{"formula": "monoclinic CF4 (tetrafluoromethane)", "sg": "C2/c", "case": "at 4 GPa", "xc": "rVV10", "lowest zone-center optical phonon frequency (negative if imaginary) [cm-1]": 75.13}
{"formula": "cubic RhMnTe", "sg": "F-43m", "xc": "r2SCAN", "lowest zone-center optical phonon frequency (negative if imaginary) [cm-1]": 164.3}
{"formula": "tetragonal BaTiO3", "sg": "P4mm", "measured": "electronic permittivity = 5.3 (tetragonal perovskite, single crystal, ellipsometry), refractive index = 2.365 (at 546 nm), size of the birefringence = 0.056 (single crystal, at 546 nm, 298 K)", "xc": "r2SCAN", "lowest zone-center optical phonon frequency (negative if imaginary) [cm-1]": -126.3, "average high-frequency dielectric constant": 5.455, "static refractive index n(0) averaged over directions": 2.336, "optical birefringence (extraordinary minus ordinary)": -0.153}
{"formula": "Ta3TiO8", "sg": "I-42m", "xc": "SevenNet-l3i5 (machine-learned potential)", "lowest zone-center optical phonon frequency (negative if imaginary) [cm-1]": -125.3}
{"formula": "triclinic CuGe2O5", "sg": "P-1", "xc": "MACE-MPA-0+D3(BJ) (machine-learned potential)", "lowest zone-center optical phonon frequency (negative if imaginary) [cm-1]": 111.8}
{"formula": "orthorhombic In2Cu3Ge", "sg": "Amm2", "xc": "PET-OMAD-S (machine-learned potential)", "lowest zone-center optical phonon frequency (negative if imaginary) [cm-1]": -50.19}
{"formula": "tetragonal GaTl2Zr", "sg": "I4/mmm", "xc": "HSE06", "lowest zone-center optical phonon frequency (negative if imaginary) [cm-1]": 47.83}
{"formula": "cubic RuNb7", "sg": "Im-3m", "xc": "HISS", "lowest zone-center optical phonon frequency (negative if imaginary) [cm-1]": 94.10}
{"formula": "orthorhombic Au7PtHf", "sg": "Imm2", "xc": "SevenNet-0 (machine-learned potential)", "lowest zone-center optical phonon frequency (negative if imaginary) [cm-1]": 42.41}
{"formula": "orthorhombic CaLaGeSn", "sg": "Amm2", "xc": "PBEsol", "lowest zone-center optical phonon frequency (negative if imaginary) [cm-1]": 78.87}
{"formula": "hexagonal Ni3ScB2", "sg": "P6/mmm", "xc": "PBEsol", "lowest zone-center optical phonon frequency (negative if imaginary) [cm-1]": 153.5}
{"formula": "triclinic C7H7ClO4", "sg": "P-1", "case": "at 1 GPa", "xc": "r2SCAN+D3(BJ)", "lowest zone-center optical phonon frequency (negative if imaginary) [cm-1]": 47.90}
{"formula": "Sn4Se5S3", "sg": "Pm", "xc": "PET-MAD-S 1.6+D3(BJ) (machine-learned potential)", "lowest zone-center optical phonon frequency (negative if imaginary) [cm-1]": 24.06}
{"formula": "CdAlPTe", "sg": "R3m", "xc": "SevenNet-l3i5 (machine-learned potential)", "lowest zone-center optical phonon frequency (negative if imaginary) [cm-1]": 64.27}
{"formula": "cubic RhFeCrGe", "sg": "F-43m", "xc": "HSE06", "remark": "doubtful: the run may have ended in a false, metastable or unconverged electronic or spin state", "lowest zone-center optical phonon frequency (negative if imaginary) [cm-1]": -237.1}
{"formula": "Hf5C4P", "sg": "Immm", "xc": "PBEsol", "lowest zone-center optical phonon frequency (negative if imaginary) [cm-1]": 80.74}
{"formula": "HgCd3S3Te", "sg": "R3m", "xc": "Stillinger-Weber (force field)", "lowest zone-center optical phonon frequency (negative if imaginary) [cm-1]": 41.15}
{"formula": "tetragonal Al2Ir3Ta", "sg": "P4/mmm", "xc": "PET-OMAD-S (machine-learned potential)", "lowest zone-center optical phonon frequency (negative if imaginary) [cm-1]": 83.81}
{"formula": "Cs2KIrO6", "sg": "Fm-3m", "xc": "MACE-MPA-0 (machine-learned potential)", "lowest zone-center optical phonon frequency (negative if imaginary) [cm-1]": 26.35}
{"formula": "monoclinic C6FI2N3O6", "sg": "C2", "xc": "rVV10", "lowest zone-center optical phonon frequency (negative if imaginary) [cm-1]": 45.03}
{"formula": "tetragonal Bi3Zn4K", "sg": "P4/mmm", "xc": "PET-OMat-S (machine-learned potential)", "lowest zone-center optical phonon frequency (negative if imaginary) [cm-1]": -40.76}
{"formula": "rhombohedral InMgAsSe", "sg": "R3m", "xc": "SevenNet-0 (machine-learned potential)", "lowest zone-center optical phonon frequency (negative if imaginary) [cm-1]": 54.19}
{"formula": "orthorhombic Ag2BaGeSe2Te2", "sg": "Fmm2", "xc": "PET-OMAD-S (machine-learned potential)", "lowest zone-center optical phonon frequency (negative if imaginary) [cm-1]": -41.18}
{"formula": "cubic RhCoMnHf", "sg": "F-43m", "xc": "PET-OMat-S (machine-learned potential)", "lowest zone-center optical phonon frequency (negative if imaginary) [cm-1]": 164.4}
{"formula": "monoclinic C7H4Cl2O", "sg": "P21", "case": "at 2 GPa", "xc": "rVV10", "lowest zone-center optical phonon frequency (negative if imaginary) [cm-1]": 27.57}
{"formula": "tetragonal Pb3PdSr", "sg": "I4mm", "xc": "HSE06", "lowest zone-center optical phonon frequency (negative if imaginary) [cm-1]": 36.02}
{"formula": "hexagonal Zr6GeP2", "sg": "P-62m", "xc": "SevenNet-0 (machine-learned potential)", "lowest zone-center optical phonon frequency (negative if imaginary) [cm-1]": 82.46}
{"formula": "triclinic C9H7As3", "sg": "P-1", "case": "at 4 GPa", "xc": "r2SCAN+D3(BJ)", "lowest zone-center optical phonon frequency (negative if imaginary) [cm-1]": 37.10}
{"formula": "monoclinic CuIr2Zr2", "sg": "C2/c", "xc": "PET-OMat-S (machine-learned potential)", "lowest zone-center optical phonon frequency (negative if imaginary) [cm-1]": 45.63}
{"formula": "tetragonal OsRbCsCl4Br2", "sg": "I-4m2", "xc": "PBEsol", "lowest zone-center optical phonon frequency (negative if imaginary) [cm-1]": 36.65}
{"formula": "YLuBi2", "sg": "P4/mmm", "case": "on the lattice of YUBi2", "xc": "HSE06", "lowest zone-center optical phonon frequency (negative if imaginary) [cm-1]": 42.62}
{"formula": "orthorhombic MnIr5Nb2", "sg": "Amm2", "xc": "PET-OMat-S (machine-learned potential)", "lowest zone-center optical phonon frequency (negative if imaginary) [cm-1]": 90.37}